GFN1-xTB (tight binding) gives CuPt-ordered InP₀.₅As₀.₅ [R3m] a lowest optical phonon at the zone centre (negative if imaginary) of 28.85 cm⁻¹. DFT (PBE) gives AgCuCl₂ [P4/mmm] (keeping the NaAgCl₂ lattice) (remark: without LO-TO splitting) a highest zone-center phonon frequency of 148 cm⁻¹. PET-OMat-S+D3(BJ) (machine-learned potential) gives Ta₂O₅ (tantala) [Pmm2] (+0.8% uniaxial deformation along [010]) a volume of 13 Å³ per atom. Measurements on unstrained Ta2O5 (Pmmm) find a volume of 12.73 Å³/atom (diffraction). CHGNet 0.3.0 (machine-learned potential) predicts that a 2D sheet of Ga₂Se₂Te has a lowest optical phonon at the zone centre (negative if imaginary) of -53.18 cm⁻¹. DFT (PBEsol) gives a 2D sheet of Sb₆SSe₂Te₆ a calculated smallest direct gap of 0.858 eV. DFT (PBE) gives TiFe6Ge6 [P6/mmm] a volume of 14 Å³ per atom. Experiment gives it a volume of 13.37 Å³/atom (diffraction). HSE06 hybrid DFT gives Zn₂NCl [P3m1] a calculated band gap of 1.1 eV. Experiment gives Zn2NCl (Pna21) a band gap of 3.21 eV. DFT (PBE) predicts that a 2D sheet of TaPBr has a density of states within about 0.2 eV of the Fermi level of 0.904 states/eV per atom. DFT (PBEsol) predicts that bcc vanadium has a bulk modulus of 198 GPa. When it is measured, the bulk modulus is 161.9 GPa (isothermal). DFT (PBEsol) predicts that Pt2GeSi [P21/m] (on the lattice of Ni2GeSi) has a density of states within about 0.2 eV of the Fermi level of 0.203 states/eV per atom. optB88-vdW gives TiZrHfTe₆ [P3m1] ((0001) biaxial strain, ε = +0.75%) a volume of 31 Å³ per atom. DFT (PBEsol) gives ScAuO₂ [P6₃/mmc] ((0001) biaxial strain, ε = -1.5%) (remark: doubtful) a mean distance to the nearest neighbour of 2.054 Å and a shortest distance from O to its first shell of neighbours of 2.041 Å. PET-OMat-S (machine-learned potential) predicts that CdAl2Se4 [Fd-3m] (on the lattice of CdCr2Se4) has a longitudinal speed of sound in a polycrystal of 4.624 km/s, a transverse speed of sound in a polycrystal of 2.327 km/s and an elastic Debye temperature of 273.5 K. DFT-LDA gives WZrO₅ [I4mm] (10 GPa) a volume of 16 Å³ per atom. SevenNet-0 (machine-learned potential) predicts that CaSO₄ (calcium sulfate) [F-43m] has a volume of 26 Å³ per atom. In the lab, CaSO4 (Cmcm) shows a volume of 12.73 Å³/atom (diffraction). BLYP gives zinc-blende cadmium sulphide a bulk modulus of 47 GPa. Experiment gives CdS (P63mc) a bulk modulus of 62 GPa.